{"formula": "Ag2Li2Ta3NbO12", "sg": "R3", "case": "+1.6% biaxial strain in the (0001) plane, other dimensions held", "xc": "DFT (PBE)", "calculated Eg [eV]": 2.1}
{"formula": "BaSrTi2O6", "sg": "Cm, no. 8", "case": "biaxial ε∥ = +0.8%, (010) plane", "xc": "rigid-ion Morse (force field)", "remark": "doubtful", "strain-induced change in total energy [meV atom⁻¹]": 1.716, "mean in-plane stress (negative in compression) [GPa]": 2.717}
{"formula": "SrSnO3", "sg": "P3m1, no. 156", "xc": "MACE-MPA-0 (machine-learned potential)", "V/N [Å³ per atom]": 14, "experiment": "SrSnO3 (Pnma): volume = 13.13 Å³/atom (diffraction)"}
{"formula": "Hf3Nb2WN6", "sg": "Cmmm, no. 65", "case": "10 GPa", "xc": "DFT (PBEsol)", "V/N [Å³ per atom]": 10}
{"formula": "Ni2PI", "sg": "P-6m2", "xc": "PBE+D2", "V/N [Å³ per atom]": 16}
{"formula": "Co2Au3", "sg": "R-3m, no. 166", "case": "lattice fixed to that of Co2Cu3", "xc": "DFT (PBEsol)", "density of electronic states g(E) within roughly 0.2 eV on either side of the Fermi level [states/eV per atom]": 0.894, "near-EF spin polarization [%]": -68.82, "max. atomic spin moment ms [Bohr magnetons]": 1.518}
{"formula": "TaAsCl", "case": "nanosheet, +1.6% uniaxial strain along the shortest lattice vector", "xc": "PET-MAD-S 1.6 (machine-learned potential)", "strain-induced change in total energy [meV atom⁻¹]": 1.134, "uniaxial stress as force per unit width (positive for tension) [N/m]": 0.703}
{"formula": "MnCdTe2", "sg": "R3m", "xc": "DFT (PBE)", "remark": "not the ground state", "calculated Eg [eV]": 0.2, "experiment": "MnCdTe2 (alloy, F-43m): band gap = 2.2 eV (293 K, optical absorption edge)"}
{"formula": "Ba2ScTaO6", "sg": "P4/mmm", "xc": "DFT (PBE)", "calculated Eg [eV]": 1.1, "experiment": "Ba2ScTaO6 (Fm-3m): band gap = 4.66 eV (powder, diffuse reflectance)"}
{"formula": "YReRu2Si2", "sg": "Cmmm, no. 65", "case": "uniaxial [100] strain of -2%", "xc": "DFT (PBE)", "longest Re bond length in the first coordination shell [Å]": 2.713, "mean transverse strain ε_trans [%]": 0.499}
{"formula": "LuSbPNF2", "sg": "Pm, no. 6", "case": "+2.4% (010) biaxial strain, out-of-plane dimension fixed", "xc": "DFT (PBE)", "strain-induced change in total energy [meV atom⁻¹]": 8.282, "mean in-plane stress (negative in compression) [GPa]": 3.111}
{"formula": "Al6PAs5", "sg": "Pm, no. 6", "case": "-4.5% (001) biaxial strain, out-of-plane dimension fixed", "xc": "DFT (PBEsol)", "electron band mass [m0]": 0.29}